tetragonal CsNaTe (P4/nmm) by HSEsol -> magnetic moment per atom 0.00 μB/atom
smirnite (Bi$_{2}$O$_{2}$(TeO$_{3}$)) by r2SCAN+rVV10 -> atomic volume 16.3 A^3/atom [lab value: volume = 16.48 Å³/atom (diffraction)]
tetragonal Na$_{2}$GaAlS$_{4}$ (I-42m) by DFT (r2SCAN) -> atomic volume 20.0 A^3/atom
half-Heusler HfIrSb by hybrid DFT (HSE06) -> calculated band-gap energy 1.69 eV
B-V$_{2}$O$_{5}$, (111) facet by the study of adsorption in HSE06 (starting from r2SCAN+rVV10's structures) -> ΔE_H* (HSE06) -1.47 eV
BaLa26HfAs26 (Pm-3m) by r2SCAN+rVV10 -> calculated density 7.02 g/cm^3, decomposition energy (negative if stable) 379 meV atom⁻¹, E$_{coh}$ 5.06 eV atom⁻¹, density of states at the Fermi level 0.42 per eV per atom
tetragonal Fe$_{10}$CoZn (P4/mmm) by DFT (r2SCAN) -> atomic volume 11.8 A^3/atom
tetragonal Ac$_{5}$AgS$_{4}$ (P4/mmm), (001) facet by r2SCAN+rVV10 -> surface energy per unit area 0.72 J m-2
monoclinic Ti$_{2}$Ta$_{2}$C$_{3}$ (C2/m), (001) facet by DFT (r2SCAN) -> meta-GGA (r2SCAN) adsorption energy for *H -1.32 eV
orthorhombic ScZrBi$_{2}$ (Pnnm) by r2SCAN+rVV10 -> calculated density 8.49 g/cm^3, decomposition energy (negative if stable) 32 meV atom⁻¹, E$_{coh}$ 4.48 eV atom⁻¹, density of states at the Fermi level 0.50 per eV per atom
triclinic Sr$_{7}$Bi$_{8}$O$_{24}$ (P1) by SCAN -> formation energy -1.77 eV atom⁻¹
OsC2O2IBr (Cc) by a learned potential, on a structure that the potential relaxed and DFT didn't -> mean atomic volume of the structure optimised with a machine-learned potential and not with DFT 20.34 A^3/atom, MLIP formation energy (MLIP-relaxed structure, no DFT relaxation) -0.613 eV atom⁻¹, MLIP energy above competing phases (MLIP-relaxed structure, no DFT relaxation) 59 meV atom⁻¹
cubic DyTm$_{3}$O$_{6}$ (Ia-3) by r2SCAN, harmonic -> lowest zone-center optical phonon frequency from r2SCAN (imaginary modes shown as negative) 81 cm^-1, highest Γ-point phonon frequency without LO-TO splitting (r2SCAN) 611 cm^-1, ω$_{min}$ at cell-doubling q-points (r2SCAN, negative if imaginary) 55 cm^-1, r2SCAN most negative phonon frequency (0 if no imaginary modes) 0 cm^-1, highest phonon frequency calculated with r2SCAN 622 cm^-1, average phonon frequency (r2SCAN) 313 cm^-1
monoclinic K$_{2}$TaMo$_{5}$Te$_{6}$ (Pm) by DFT (r2SCAN) -> formation energy -0.59 eV atom⁻¹
tetragonal BeHgGe$_{2}$As$_{4}$ (I-4) by r2SCAN+rVV10 -> calculated density 6.13 g/cm^3, decomposition energy (negative if stable) 60 meV atom⁻¹, E$_{coh}$ 3.21 eV atom⁻¹
Cu2MnGeSe4 (Pmn21), (110) surface by DFT (r2SCAN) -> surface energy per unit area 0.29 J m-2
trigonal Na$_{2}$Tb$_{3}$Mg$_{2}$Zr$_{2}$B$_{8}$ (P-3m1) by r2SCAN+rVV10 -> atomic volume 15.8 A^3/atom
RbAgZrSeS2 (Cmcm) by a fit to the RPA's screening (on r2SCAN's bands) -> inverse screening length 1.23 Å⁻¹
KNa3Ga4Te8 (P21), (111) surface, against: water by r2SCAN+rVV10 (remark: from the mean of two faces 1.1 eV apart; about 0.5 eV more on a face of like energy) -> ionisation energy I at the semilocal level 5.28 eV, χ (semilocal DFT) 3.22 eV
hexagonal Hf$_{3}$V$_{2}$Si$_{3}$ (P6$_{3}$/mcm) by DFT (r2SCAN) -> magnetic moment per atom 0.00 μB/atom
Zn3B7As2N7 (P3) by DFT (r2SCAN) -> atomic volume 19.4 A^3/atom
InAsO4 (Pnma) by r2SCAN+rVV10 -> electron density-of-states effective mass 0.33 m_0, density of states effective mass of holes m$_{dh}$ 7.67 m_0, minimum interband spacing to the next-higher band over near-edge electron states 2.24 eV, lightest principal electron mass 0.31 m_0, effective electron mass m$_{n}$* in the direction of largest mass 0.36 m_0, magnitude of the exchange splitting of the conduction band edge 0.00 eV
Li2Ni2Ga2Al (R-3m), (0001) surface, no spin by DFT (r2SCAN) -> work function Φ 2.15 eV
monoclinic CsScSe$_{2}$ (C2/c) by hybrid DFT (HSE06) -> calculated band-gap energy 3.31 eV
Ti2ZnSb3 (Fmm2), (131) surface by DFT (r2SCAN) -> meta-GGA (r2SCAN) adsorption energy for *H 0.13 eV, r2SCAN E$_{ad}$(CH$_{3}$) 0.69 eV, E$_{ads}$(H) − E$_{ads}$(CH$_{3}$) (r²SCAN) -0.57 eV
triclinic LiCaAlN$_{2}$ (P-1), (001) facet by DFT (r2SCAN) -> surface energy per unit area 1.57 J m-2
monoclinic Al$_{2}$TeSe$_{2}$ (Cc) by the study of doping limits (r2SCAN+rVV10, against HSE06's band edges) -> n-type pinning energy below the CBM 0.25 eV
trigonal CsTi$_{15}$O$_{6}$N$_{12}$ (P-31m) by DFT (r2SCAN) -> formation energy -2.28 eV atom⁻¹
tetragonal CaLaBiO$_{2}$F$_{4}$ (I4mm) by PBE0 -> magnetic moment per atom 0.00 μB/atom
wurtzite-derived Mg2SbN3 (Cmc21), (201) surface by r2SCAN+rVV10 (remark: may be polar) -> surface energy per unit area 1.78 J m-2
CsVN2 (Fd-3m) by r2SCAN+rVV10 -> weighted surface energy γ̄ (Wulff shape) 1.39 J m-2, fraction of the Wulff shape covered by the predominant {hkl} family 53 %, ECS flatness 1, elongation of the Wulff shape 1, sphericity of the equilibrium crystal shape 0.94, nanoparticle formation energy (size 5 nm) -0.829 eV atom⁻¹
monoclinic Y$_{2}$Cu$_{5}$Be$_{2}$Al$_{3}$ (P2/m) by DFT (r2SCAN) -> calculated density 5.55 g/cm^3, decomposition energy (negative if stable) 16 meV atom⁻¹, E$_{coh}$ 4.21 eV atom⁻¹, density of states at the Fermi level 0.37 per eV per atom